{"compound": "ZrNi₂Si₂", "space_group": "I4/mmm, no. 139", "system": "+0.75% uniaxial deformation along [001]", "method": "r2SCAN+rVV10", "volume per atom [Å³ per atom]": 14, "experiment": "unstrained ZrNi2Si2 (I4/mmm): volume 13.61 Å³/atom (diffraction)"}
{"compound": "Ta₃Zr₅", "space_group": "P4/mmm, no. 123", "system": "at the lattice parameters of Ta₃Nb₅", "method": "r2SCAN+D3(BJ)+SOC", "electronic density of states near the Fermi level (within about 0.2 eV) [states/eV per atom]": 1.448}
{"compound": "AgAu₃Br₃I", "space_group": "Cm, no. 8", "method": "DFT (r2SCAN)", "volume per atom [Å³ per atom]": 33}
{"compound": "Sr4Sc4In3Ga", "space_group": "I4mm", "system": "-2% uniaxial strain along [110]", "method": "DFT (r2SCAN)", "lowest Γ-point phonon frequency excluding acoustic modes (imaginary reported as negative) [1/cm]": 62.88}